Calculated properties

In the lab, Ca2CdAs2 (Cmc21) shows a volume of 25.44 Å³/atom (296 K, diffraction). According to r2SCAN+rVV10, Ca2CdAs2 (Cmc21) has a cell volume per atom of 25.1 Å^3/atom. According to GGA-PBE, LaMg₂Cd (Fm3̄m, No. 225) has a cell volume per atom of 25.3 Å^3/atom. At the GGA-PBEsol level, Sc₂Cr₃Si₄ (Pnma, No. 62) shows a net magnetic moment μ of 0.00 μ_B/atom. According to r2SCAN, from the optical spectrum, AgSn₅Sb₃P (R3m, No. 160) (wavelength: 633, thickness: 10) has an intraband plasma frequency of 4.58 eV. In the lab, Al2O3 (R-3c) shows a volume of 8.47 Å³/atom (300 K, diffraction). At the r²SCAN level, post-perovskite alumina shows a cell volume per atom of 8.2 Å^3/atom. At the isotropic Eliashberg theory in PBEsol level, ZrTc₂Sn (Fm3̄m, No. 225) shows a superconducting transition temperature from isotropic Eliashberg theory of 1.8 K. According to r²SCAN, Li6CuSi2 (R-3m) has a computed E_gap of 0.00 eV. At the r²SCAN level, BaCaNb4O8 (Pma2) shows a cell volume per atom of 13.4 Å^3/atom. At the DD-r2SCANH with spin-orbit coupling level, K₂BrCl₅ (C2/m, No. 12) shows a computed E_gap of 4.69 eV. According to r²SCAN, VMo₂P (I4̄2m, No. 121) has a heat of formation of -0.51 eV/atom. According to GGA-PBEsol, sodium antimony disulfide (R3̄m, No. 166) has a net magnetic moment μ of 0.00 μ_B/atom. At the HSE level, TlLu₂GaS₄ (R3̄m, No. 166) shows a computed minimum direct energy gap of 2.64 eV, a D_calc of 6.43 g/cm³ and a ΔE vs. competing phases of 71 meV atom⁻¹. According to phonons alone in r2SCAN, at 300 K, Y₄AsSe₃ (I4/mmm, No. 139) has an electron mean free path λ at room temperature (r2SCAN) of 6.0 nm. According to r2SCAN+rVV10, KAlHF₃ (Pmmm, No. 47) has a net magnetic moment μ of 0.00 μ_B/atom. According to r²SCAN, LiZn2 (I4/mmm) has a heat of formation of -0.14 eV/atom. According to r²SCAN, Li₃Pt₂Bi₂ (P4̄m2, No. 115) has a net magnetic moment μ of 0.00 μ_B/atom.